{"formula": "lanthanum silver oxysulfide", "sg": "P3m1, trigonal", "case": "ε_[1-100] = +2.4%, uniaxial", "experiment": "unstrained LaAgOS (P4/nmm): density = 6.3 g/cm³ (directly measured, not from X-ray cell, measured density)", "xc": "PBEsol", "lattice parameter a [Å]": 4.188, "cell length c [Å]": 5.773, "mass density [g cm⁻³]": 5.713, "mean nearest-neighbour (NN) spacing [Å]": 2.379, "shortest La nearest-neighbour distance [Å]": 2.368, "largest La–ligand distance in the first coordination shell [Å]": 2.438}
{"formula": "ScNbH2", "sg": "Pmmm", "case": "+0.8% uniaxial strain along [100]", "xc": "PBE", "lattice parameter a [Å]": 3.093, "lattice parameter b [Å]": 3.086, "cell length c [Å]": 4.905, "mass density [g cm⁻³]": 4.962, "mean nearest-neighbour (NN) spacing [Å]": 1.952, "shortest Nb nearest-neighbour distance [Å]": 1.931}
{"formula": "Cr₃Fe₃Ge₂", "sg": "Amm2, orthorhombic", "xc": "SevenNet-l3i5 (machine-learned potential)", "remark": "without LO-TO splitting", "highest Γ-point phonon frequency [1/cm]": 295}
{"formula": "MgZnO₂", "sg": "P3m1, trigonal", "case": "under biaxial strain of +0.5% in the (0001) plane", "xc": "PBEsol", "strain energy Es [meV per atom]": 0.299, "mean biaxial stress (tension positive) [GPa]": 0.989}
{"formula": "Zn₂SeTe", "sg": "P-4m2, tetragonal", "case": "ε_[110] = +2%, uniaxial", "experiment": "unstrained ZnSe0.5Te0.5 (alloy, F-43m): band gap = 2.3 eV", "xc": "HSE06@PBE", "calculated band gap [eV]": 1.64}
{"formula": "Co₂Pd", "sg": "Cmcm, orthorhombic", "case": "in the ferromagnetic phase", "xc": "PBEsol", "magnetic moment per atom [μB/atom]": 1.26}
{"formula": "Bi₂Te₂S", "case": "2D slab", "xc": "PW91", "direction-averaged hole mass mh (harmonic mean) [m₀]": 0.362}
{"formula": "PbCdSSe", "sg": "P3m1, trigonal", "case": "ε_[11-20] = +1%, uniaxial", "xc": "PBEsol", "direction-averaged hole mass mh (harmonic mean) [m₀]": 0.470, "strain energy Es [meV per atom]": 0.428, "longitudinal stress in uniaxial tension (+) or compression (−) [GPa]": 0.540}
{"formula": "cobalt disilicide", "sg": "Cmce, orthorhombic", "experiment": "CoSi2 (Fm-3m): formation enthalpy = -102.9 kJ/mol", "xc": "PBEsol", "E_f [eV per atom]": -0.54}
{"formula": "MgAgZn₂", "sg": "Fm-3m, cubic", "case": "pressure: 12 GPa", "xc": "LDA", "mean density of states in a window of roughly ±0.2 eV centred on EF [states/eV per atom]": 0.205, "mean carrier speed at the Fermi energy [10⁵ m/s]": 13.03}
{"formula": "In₃Ga₂AlN₆", "sg": "Cm, monoclinic", "case": "ε_[001] = +0.5%, uniaxial", "xc": "PBE", "conduction-band effective mass [m₀]": 0.08}
{"formula": "wurtzite mercury(II) telluride", "sg": "P6₃mc, hexagonal", "case": "under biaxial strain of -1.5% in the (11-20) plane", "experiment": "HgTe (zinc blende, F-43m): highest zone-centre phonon = 116 cm⁻¹ (film, 1.5 K, resonant Raman scattering)", "xc": "LDA", "remark": "without LO-TO splitting", "highest Γ-point phonon frequency [1/cm]": 146}
{"formula": "Ca₃GaN₃", "sg": "P4/mmm, tetragonal", "xc": "MACE-MPA-0 (machine-learned potential)", "remark": "without LO-TO splitting", "highest Γ-point phonon frequency [1/cm]": 766}
{"formula": "InCr₃O₄Cl₄", "case": "2D slab", "xc": "HSE06", "largest atomic spin magnetic moment [μ_B]": 2.919}
{"formula": "Sr₂CaO₃", "sg": "P-3m1, trigonal", "xc": "PBE", "single-crystal elastic constant C13 [GPa]": 50.79, "single-crystal elastic constant C33 [GPa]": 171.8, "single-crystal elastic constant C44 [GPa]": 60.88, "Poisson's ratio νH in the Hill approximation": 0.231, "longitudinal wave velocity of the polycrystalline aggregate [km s⁻¹]": 6.176, "transverse elastic wave velocity in the polycrystal [km s⁻¹]": 3.652}
{"formula": "ScGaN2", "sg": "R-3m", "xc": "LDA", "calculated minimum vertical band gap [eV]": 2.642}
{"formula": "wurtzite AlSb", "sg": "P63mc", "case": "+0.5% biaxial strain in the (0001) plane", "experiment": "unstrained AlSb (phase not stated): band gap = 1.6 eV (indirect, approximate absorption edge, optical absorption)", "xc": "HSE06@PBE", "calculated band gap [eV]": 1.42}
{"formula": "In₂GaAlSe₆", "sg": "R3, rhombohedral", "xc": "PBE", "remark": "doubtful: it includes the strain energy of another functional's geometry", "E_f [eV per atom]": -0.51}
{"formula": "GeHfCSn", "sg": "R3m, rhombohedral", "xc": "PBE", "mean density of states in a window of roughly ±0.2 eV centred on EF [states/eV per atom]": 0.476}
{"formula": "Ta₂WMoP₄", "sg": "Pmm2, orthorhombic", "case": "ε_[100] = -1%, uniaxial", "xc": "SCAN", "mean density of states in a window of roughly ±0.2 eV centred on EF [states/eV per atom]": 0.424}
{"formula": "Sb₄TeSe", "sg": "P-3m1, trigonal", "xc": "PET-OMat-S (machine-learned potential)", "volume [A^3/atom]": 30.7}
{"formula": "Mo₃Ni₃Ge₂Si", "sg": "P-6, hexagonal", "xc": "PBEsol", "E_f [eV per atom]": -0.34}
{"formula": "SbNbC₂", "case": "2D slab, in-plane uniaxial ε = +1.2%, ⊥ shortest lattice translation", "xc": "PBE", "remark": "doubtful", "conduction band minimum below the vacuum level [eV]": 5.12}
{"formula": "magnesium metasilicate", "sg": "R32, rhombohedral", "xc": "PBE", "conduction-band effective mass [m₀]": 0.39}